Calculated properties

ScInN2 [No. 156] / WC (remark: doubtful) / mh* (harmonic average over directions): 0.576 m_0
magnesium telluride [No. 216] / PBEsol / calculated direct band gap: 2.345 eV; vs measured: band gap 3.67 eV (2 K)